Simulation summary

O<sub>5</sub>S<sub>2</sub>Sm<sub>2</sub>Ti<sub>2</sub> [I4/mmm, #139] was studied in DFT-PBE (remark: 4f levels left out), where its theoretical bandgap equals 0.8 eV. Experiment gives O5S2Sm2Ti2 (I4/mmm) a band gap of 2.0 eV (approximate value).

sillenite Bi<sub>12</sub>O<sub>20</sub>Ti (r2SCAN-optimized structure) was studied in G0W0 from r2SCAN, where its theoretical bandgap equals 3.7 eV. In the lab, it shows a band gap of 3.1 eV (optical absorption edge).

Within vdW-DF-cx, CdCs<sub>2</sub>Ge<sub>3</sub>Se<sub>8</sub> [P2<sub>1</sub>2<sub>1</sub>2<sub>1</sub>, #19] is found to have a theoretical bandgap of 1.3 eV. Experiment gives it a band gap of 2.49 eV (orthorhombic).

Within G0W0 from PBE, thallium mercury telluride (Tl<sub>2</sub>Hg<sub>3</sub>Te<sub>4</sub>) [C2/c, #15] (at the r2SCAN+rVV10 geometry) is found to have a theoretical bandgap of 1.2 eV. In experiments on it, the optical gap is 0.9 eV (at an unstated temperature).

Within r2SCAN+rVV10, B20 FeGe [P213] is found to have a theoretical bandgap of 0.0 eV. In the lab, it shows a band gap of 0 eV (a metal, no gap).

Within r2SCAN+rVV10, corrected for spin-orbit coupling, Ba2BiInS5 [Cmc21] is found to have a theoretical bandgap of 1.7 eV. Experimentally, Ba2BiInS5 (Cmc21) has an optical gap of 1.55 eV (powder, 298 K, diffuse reflectance).

Within optB86b-vdW, GdScO3 [Pnma] is found to have a theoretical bandgap of 3.3 eV.

Within r2SCAN0, rhombohedral silver tantalate [R3c, #161] is found to have a theoretical bandgap of 4.6 eV.

Within revPBE, langasite-type STGS is found to have a theoretical bandgap of 3.8 eV.

Within DFT-HSE06, pyrite-type SiAs2 [Pa-3] is found to have a theoretical bandgap of 0.0 eV.

Within r2SCAN0, cubic Sc2O3 [Ia-3] is found to have a theoretical bandgap of 6.9 eV. Experimentally, Sc2O3 (Ia-3) has a band gap of 5.7 eV.

thallium mercury selenide (Tl<sub>2</sub>Hg<sub>3</sub>Se<sub>4</sub>) [C2/c, #15] was studied in HSE06, corrected for spin-orbit coupling, where its theoretical bandgap equals 2.0 eV. Experiment gives it an optical gap of 1.57 eV (at an unstated temperature).

potassium silver vanadium sulfide (K<sub>2</sub>AgVS<sub>4</sub>) [Fddd, #70] (at the r2SCAN+rVV10 geometry) was studied in r2SCANh, where its theoretical bandgap equals 2.2 eV.

Within PBE0, Zn4Si2O7(OH)2·H2O [Imm2] is found to have a theoretical bandgap of 6.0 eV.

HgIn2Se4 [I-4] was studied in PBE0, where its theoretical bandgap equals 2.1 eV. Measurements on it find a band gap of 1.58 eV (experimental column of Table 2).

rhombohedral bismuth iodide (at the r2SCAN+rVV10 geometry) was studied in DFT-HSE06, where its theoretical bandgap equals 3.1 eV. As measured, it has a band gap of 1.67 eV.

Within mBJ, beta-strontium cyanamide (r2SCAN-optimized structure) is found to have a theoretical bandgap of 5.6 eV.

wurtzite-stannite Cu<sub>2</sub>MgS<sub>4</sub>Si (r2SCAN-optimized structure) was studied in HSE06 with spin-orbit coupling, where its theoretical bandgap equals 3.1 eV. In the lab, Cu2MgS4Si (Pmn21) shows a band gap of 3.2 eV (powder, UV/Vis/NIR diffuse reflectance).

sulvanite-type copper niobium sulfide (r2SCAN-optimized structure) was studied in an optimally tuned hybrid with spin-orbit coupling, where its theoretical bandgap equals 2.9 eV.

Magnéli phase V5O9 [P-1] was studied in PBE0, where its theoretical bandgap equals 2.2 eV. In experiments on it, the band gap is 0.2 eV.

Within HSEsol, lead sesquioxide [P2<sub>1</sub>/c, #14] is found to have a theoretical bandgap of 2.1 eV.

Tl2BiP2S7 [C2/c] (on the r2SCAN+rVV10 structure) was studied in HSE06 with spin-orbit coupling, where its theoretical bandgap equals 2.2 eV.

Within r2SCAN0, potassium triniobate [Cmcm, #63] is found to have a theoretical bandgap of 5.3 eV. Experimentally, KNb3O8 (Cmcm) has a band gap of 3.7 eV (powder).

boron subphosphide [R-3m, #166] (r2SCAN-optimized structure) was studied in HISS, where its theoretical bandgap equals 3.5 eV. Experiment gives it a band gap of 3.35 eV.